Calculated properties

With r2SCAN meta-GGA, we obtain for Ga2Sr3O6 (I4/mmm) a unit-cell parameter a of 3.859 Å, a lattice parameter c of 20.22 Å, a density of 5.494 g/cm^3 and an average nearest-neighbor distance of 2.079 Å.

With HSE06 hybrid DFT, we obtain for Sc2Se2Te (Immm) (biaxially strained by +1% in the (001) plane) a unit-cell parameter a of 4.010 Å, a unit cell dimension b of 5.420 Å, a lattice parameter c of 12.57 Å, a density of 4.565 g/cm^3, an average nearest-neighbor distance of 2.736 Å and a shortest Te–X distance (X in the first shell) of 2.911 Å.

Calculations on Sn4Ir (P3_121) with r2SCAN meta-GGA yield a unit-cell parameter a of 6.852 Å, a lattice parameter c of 8.612 Å, a density of 9.490 g/cm^3 and an average nearest-neighbor distance of 2.764 Å. Experiment gives it a = 6.802, c = 8.577 Å (single crystal, 300 K, X-ray diffraction).

Calculations on Pt12Rh2Ir (I4/m) (pressurized to 10 GPa) with r2SCAN meta-GGA yield a unit-cell parameter a of 6.136 Å, a lattice parameter c of 11.61 Å, a density of 20.81 g/cm^3, an average nearest-neighbor distance of 2.729 Å, a shortest Pt–X distance (X in the first shell) of 2.727 Å and a d_max from Pt to its first coordination shell of 2.784 Å.